Simulation summary

formula, symmetry, case, method, remark, result, experimental value
GePt3Si2, "Cm, monoclinic", -, r2SCAN+rVV10, -, E_f -0.37 eV/atom, -
BaPtAl2, R3m, -, DFT-r2SCAN, -, resistivity ρ at 300 K 65.1 micro-ohm cm, -
CsH2NaPd, "I4mm, tetragonal", -, HSE12s, -, calculated direct band gap 1.601 eV, -
WGe2 (tungsten digermanide), "I4/mmm, tetragonal", uniaxial strain ∥ [100]: +1.5%, BEEF-vdW, -, electronic density of states near the Fermi level (within about 0.2 eV) 0.301 states/eV per atom; average vF 4.404 10⁵ m/s; strain energy Es 2.738 meV per atom; uniaxial normal stress (compression negative) 3.836 GPa, -
Cu5Pd3, "Cmmm, orthorhombic", -, DFT-r2SCAN, without LO-TO splitting, maximum zone-center phonon frequency (no LO-TO splitting) 242 cm-1, -
AuCuMgSn, "F-43m, cubic", same cell size and shape as MgNiCuSn, HSE03, -, calculated bandgap energy 0.00 eV, -
Pb2CdSe3, P-3m1, -, DFT-PBEsol, -, hole effective mass (harmonic mean over directions) 0.313 m_0; G_Hill 23.86 GPa; isotropic Young's modulus in the Voigt–Reuss–Hill (VRH) scheme 63.14 GPa; elastic constant C11 88.67 GPa; elastic constant C12 43.70 GPa, -
SrCuZnGa2, I-4m2, -, PET-OMAD-S (machine-learned potential), -, elastic constant C44 22.71 GPa; polycrystalline Poisson's ratio ν (Hill average) 0.304; longitudinal sound speed in the polycrystalline material 3.936 km/s; transverse sound velocity vt of the polycrystalline aggregate 2.087 km/s; Debye temperature ΘD from the average sound velocity 260.0 K, -
Al3BP3Sb, "P3m1, trigonal", -, DFT-r2SCAN, -, electronic density of states near the Fermi level (within about 0.2 eV) 0.132 states/eV per atom, -
CoHf2, "I4/mcm, tetragonal", -, PET-OMat-S (machine-learned potential), without LO-TO splitting, maximum zone-center phonon frequency (no LO-TO splitting) 205 cm-1, -
Cd2ZnSe3, I-4m2, -, DFT-r2SCAN, -, calculated bandgap energy 1.18 eV, "Cd2ZnSe3 (alloy, P63mc): band gap = 1.99 eV (295 K, photoluminescence)"
CuMo4Pt3, "Amm2, orthorhombic", -, DFT-HSE06, -, calculated bandgap energy 0.00 eV, -
CSi7, "Pmm2, orthorhombic", "-2.4% uniaxial deformation along [100], cell otherwise fixed", vdW-DF2, -, strain energy Es 6.405 meV per atom; uniaxial normal stress (compression negative) -4.609 GPa, -
Sc3Cu3SiGe2, P-62m, -, DFT-PBEsol, -, incompressibility 120 GPa, -
Mg2O8P2Sr, "R-3, rhombohedral", -, SevenNet-0 (machine-learned potential), -, volume 11.8 A^3/atom, -
MnPb2, "I4/mcm, tetragonal", +4.5% [110]/[001] shear strain, DFT-HSE06, -, net spin moment 0.00 μ_B/atom, -
CdMgO4Zn2, "Cmmm, orthorhombic", -, DFT-PBEsol, doubtful, hole effective mass (harmonic mean over directions) 0.809 m_0, -
Cl4K2NaRb, "P2/m, monoclinic", -, DFT-PBEsol, -, electron band mass 0.43 m_0, -
As2CaIr2, "I4/mmm, tetragonal", same cell size and shape as SrIr2As2, DFT-r2SCAN, without LO-TO splitting, maximum zone-center phonon frequency (no LO-TO splitting) 259 cm-1, -
CoPdNi2, R3m, +2.4% biaxial strain in the (0001) plane, DFT (LDA), -, electronic density of states near the Fermi level (within about 0.2 eV) 1.375 states/eV per atom; average vF 2.496 10⁵ m/s; spin polarization near the Fermi level -71.41 %; maximum atom-resolved spin moment 1.764 μ_B, -
L12 TaRh3, Pm-3m, -3.6% uniaxial strain along [110], PET-OMAD-S (machine-learned potential), without LO-TO splitting, maximum zone-center phonon frequency (no LO-TO splitting) 271 cm-1, -
F6HgRbSc, "P312, trigonal", uniaxial strain ∥ [11-20]: +1.2%, vdW-DF-C09, -, strain energy Es 0.191 meV per atom; uniaxial normal stress (compression negative) 0.304 GPa, -
Na2CdZn3AlGaS8, P1, -, MACE-MPA-0 (machine-learned potential), -, volume 22.7 A^3/atom, -
BaCl5FSi, "I4mm, tetragonal", -, DFT-PBEsol, doubtful, hole effective mass (harmonic mean over directions) 2.479 m_0, -
Y6Co4NiPd, I4/mmm, "+2.4% uniaxial strain along [100], other dimensions held", PET-OMat-S (machine-learned potential), -, strain energy Es 4.347 meV per atom; uniaxial normal stress (compression negative) 2.920 GPa, -
ZrVMo, P3m1, -, PET-OMAD-S (machine-learned potential), -, elastic constant C44 64.09 GPa; polycrystalline Poisson's ratio ν (Hill average) 0.382; longitudinal sound speed in the polycrystalline material 4.998 km/s; transverse sound velocity vt of the polycrystalline aggregate 2.182 km/s; Debye temperature ΘD from the average sound velocity 289.2 K, -
YAu4In, Cmmm, -, DFT-HSE06, -, E_f -0.56 eV/atom, -
AlPt2, "Fm-3m, cubic", -, DFT-PBEsol, -, volume 15.9 A^3/atom, -
WMo2Se2Te4, P3m1, -2% biaxial strain in the (0001) plane, r2SCAN+rVV10+SOC, -, volume 23.9 A^3/atom, -
MgRh3V2, "P4/mmm, tetragonal", same cell size and shape as MgTi2Rh3, DFT-r2SCAN, -, net spin moment 0.51 μ_B/atom, -
HfS3Se2TeTi2, "Cm, monoclinic", -, rVV10, -, E_f -1.26 eV/atom, -
CTe, "P213, cubic", -, rVV10, doubtful, electronic density of states near the Fermi level (within about 0.2 eV) 0.434 states/eV per atom, -